{"formula": "C2K2Pd", "sg": "#164", "xc": "PBEsol", "remark": "doubtful", "hole effective mass (harmonic mean over directions) [mₑ]": 0.732}
{"formula": "NaN3", "sg": "R-3m", "xc": "LDA", "volume per atom [Å³/atom]": 13.3}
{"formula": "β-BeO", "case": "+1.5% [100]/[001] shear strain", "xc": "PBEsol+D3(BJ)", "elastic strain energy [meV per atom]": 0.643, "τ [GPa]": 1.966}
{"formula": "CdZnSSe", "sg": "P3m1", "xc": "GLLB-SC", "electron effective mass m* [mₑ]": 0.14}
{"formula": "MgZnO2", "sg": "P4/mmm", "case": "+1.2% biaxial strain in the (001) plane", "xc": "PW91", "hole effective mass (harmonic mean over directions) [mₑ]": 0.771, "elastic strain energy [meV per atom]": 1.983, "average in-plane stress (tensile positive) [GPa]": 2.834}
{"formula": "AlN4P3", "sg": "#215", "xc": "PET-OMat-S (machine-learned potential)", "remark": "without LO-TO splitting", "highest optical phonon frequency at Γ [cm⁻¹]": 446}
{"formula": "rutile-type O2Rh", "case": "at the lattice parameters of IrO2", "xc": "PBEsol", "resistivity ρ at 300 K [micro-ohm cm]": 11.0, "experimental value": "O2Rh (P42/mnm): resistivity = 80 μΩ cm (film, 295 K)"}
{"formula": "CdTi", "sg": "#129", "case": "(001) plane strained biaxially by +2%", "xc": "r2SCAN", "remark": "doubtful", "elastic strain energy [meV per atom]": 7.068}
{"formula": "AuIn2", "sg": "#225", "case": "-3% biaxial (001) strain at constant perpendicular cell length", "xc": "PBEsol", "mean nearest-neighbour distance [Å]": 2.773, "shortest Au nearest-neighbour distance [Å]": 2.773, "longest center-to-vertex distance in the Au coordination polyhedron [Å]": 2.773}
{"formula": "N4Nb2TiZr", "sg": "#119", "xc": "PET-MAD-S 1.6 (machine-learned potential)", "volume per atom [Å³/atom]": 10.9}
{"formula": "B1 CdS", "xc": "PET-MAD-S 1.6 (machine-learned potential)", "energy relative to zinc blende [meV per atom]": 72.64}
{"formula": "B3P2Sb", "sg": "#44", "xc": "PBEsol", "mass density [g/cm³]": 4.470, "mean nearest-neighbour distance [Å]": 1.994, "unit-cell parameter a [Å]": 3.349, "lattice parameter b [Å]": 10.06, "unit-cell parameter c [Å]": 4.766, "avg. NN distance at the B site (4 neighbors) [Å]": 2.064}